Calculations on OCl2 [I41/amd] with HSE06+D3(BJ) yield a volume per atom of 23.5 Å³/atom. With LDA, we obtain for MgSc2In [P4/mmm] a volume per atom of 20.9 Å³/atom. With LDA, we obtain for PbSnSSe [R3m] a volume per atom of 25.4 Å³/atom. With r2SCAN, we obtain for wurtzite MgSe [P63mc] (+2.4% biaxial strain in the (10-10) plane) a volume per atom of 26.8 Å³/atom. Calculations on ZnSiSe3 [R-3] with PBEsol yield a volume per atom of 21.3 Å³/atom. Calculations on KSnP [R3m] with PBEsol yield a volume per atom of 28.7 Å³/atom. Calculations on VMn3Sn2C2 [P3m1] with r2SCAN yield a volume per atom of 13.5 Å³/atom. Calculations on CaMg3Ge8 [R-3m] with PBEsol yield a volume per atom of 21.4 Å³/atom. With PET-OMat-S (machine-learned potential), we obtain for Pb4SSe2Te [P4/mmm] a volume per atom of 30.8 Å³/atom. With PET-MAD-S 1.6 (machine-learned potential), we obtain for CsRbK2BeAs2 [R3m] a volume per atom of 37.7 Å³/atom. Calculations on Sn3NbS2Se3 [P3m1] with optB88-vdW yield a volume per atom of 24.9 Å³/atom. With PBEsol, we obtain for ZrNiCuAl [P-6m2] a volume per atom of 14.6 Å³/atom. With HSE06, we obtain for BaSrLaNbO6 [Cm] a volume per atom of 15.6 Å³/atom. Calculations on NiSnF6 [R-3] (at 5 GPa) with HSEsol yield a volume per atom of 11.5 Å³/atom. Measurements on NiSnF6 (R-3) at ambient pressure find a volume of 13.18 Å³/atom (diffraction). With HSE06, we obtain for Ti4IrPt [P4/mmm] a volume per atom of 15.4 Å³/atom. With PET-MAD-S 1.6 (machine-learned potential), we obtain for La4S2TeSeH4 [C2/m] (+0.8% biaxial strain in the (001) plane) a volume per atom of 20.1 Å³/atom. With r2SCAN, we obtain for BaMg4Ga2Si [P4/mmm] a volume per atom of 23.9 Å³/atom. Calculations on Ti10PbSi [C2/m] with PBEsol (remark: doubtful: it relaxed to a cell whose proportions differ from the given one's by over 8%) yield a volume per atom of 16.6 Å³/atom. Calculations on Y2MoWO8 [C2] with PBEsol yield a volume per atom of 11.9 Å³/atom. With HISS, we obtain for Sc4PN3 [Pm-3m] a volume per atom of 13.2 Å³/atom. Calculations on FrPdH2 [Cmcm] with r2SCAN yield a volume per atom of 23.2 Å³/atom. Calculations on CsAuF6 [R-3m] (+0.5% biaxial strain in the (0001) plane) with PET-MAD-S 1.6 (machine-learned potential) yield a volume per atom of 18.8 Å³/atom. Calculations on TaAl2 [P4/mmm] with AM05 yield a volume per atom of 20.8 Å³/atom. With SevenNet-0 (machine-learned potential), we obtain for CeSnO4 [P4/mmm] (1 + 1 superlattice) a volume per atom of 12.7 Å³/atom.